Simulation summary

[HSE06] LaYCd6 [P4/mmm, No. 123]: computed energy gap = 0.00 eV
[HSE06] YSc4AlN6 [C2/m, No. 12] (remark: doubtful: the cell's symmetry or starting geometry may have kept it from a lower structure): computed energy gap = 1.26 eV
[r²SCAN+D3(BJ)] ordered W0.75Mo0.25S2 [Pm, No. 6], ultrathin sheet, layer number N = 1: computed energy gap = 1.89 eV; vs expt.: W0.75Mo0.25S2 (alloy, P63/mmc): band gap 2.27 eV (1 layer, 300 K, scanning tunnelling spectroscopy)
[mBEEF] Cs2WBr6 [Fm-3m], (110) surface, 11.2 Å film: computed energy gap = 0.00 eV
[r2SCAN] NaCl-type AgF, (001) surface, 4.9 Å thick film: computed energy gap = 0.67 eV; vs expt.: bulk AgF (Fm-3m): band gap 2.8 eV (4.8 K)
[PBEsol] VNi [Pmma]: computed energy gap = 0.00 eV
[HISS+SOC] RbLi2SbBr6 [R-3, No. 148], (10-10) surface, 7.9 Å thick film: computed energy gap = 2.74 eV
[HSE06] fcc Ir [Fm-3m], (311) surface, 10.4 Å film: computed energy gap = 0.00 eV; vs expt.: bulk Ir (fcc, Fm-3m): band gap 0 eV (a metal, no gap)
[r²SCAN+D3(BJ)] Li4BaBi2 [R-3m, No. 166], (11-20) surface, 12.1 Å thick film: computed energy gap = 0.99 eV
[HSEsol] AgCuIn2Bi2 [F222, No. 22], (110) surface, 9.7 Å thick film: computed energy gap = 0.00 eV
[HSE06] Be2Zn3SSe4 [Imm2, No. 44]: computed energy gap = 3.37 eV
[HSE06] TaV2Si6 [C222, No. 21], (001) surface, 12.8 Å thick film: computed energy gap = 0.00 eV